First-principles data

3R-CuLaO2, -1.5% biaxial strain parallel to (0001) / HSE06+D3(BJ) (remark: doubtful: the step to a band edge, which was taken from another method's bands, may not hold here) / calculated lowest direct band-gap energy E_dir: 4.250 eV
α-NaOH [Cmcm], +3% biaxial strain parallel to (001) / HSE06@PBE / calculated lowest direct band-gap energy E_dir: 4.603 eV
antifluorite Na2O, -1.2% strain applied along the [111] axis / B3LYP / calculated lowest direct band-gap energy E_dir: 3.715 eV
MgZn3O4 [P-43m], +3% uniaxial strain along [001], other dimensions held / HSE06 hybrid DFT / calculated lowest direct band-gap energy E_dir: 2.811 eV [experimental value: Mg0.25Zn0.75O (alloy, wurtzite, P63mc): band gap = 3.8 eV (film, 300 K, optical absorption)]
Zn5CdS3Se3 [Cm] / DFT (PBE) / calculated lowest direct band-gap energy E_dir: 1.457 eV
Pb5Sn2S5Se2 [R3m], +3% biaxial strain in the (10-10) plane, other dimensions held / DFT (PBE) / calculated lowest direct band-gap energy E_dir: 0.488 eV
Ge2As2Te5 [P-3m1] / GLLB-SC / calculated lowest direct band-gap energy E_dir: 0.618 eV
Sc3Si2N3O4 [I-4m2] / HSE06 hybrid DFT / calculated lowest direct band-gap energy E_dir: 3.508 eV